DFT results

B2 TiOs (space group Pm-3m)
functional: MACE-MPA-0 (machine-learned potential)
ΔEf: -0.71 eV atom⁻¹

PbFCl-type BaFI
functional: PBEsol
cell volume per atom: 28.0 Å³ per atom
measured: volume = 28.74 Å³/atom (diffraction)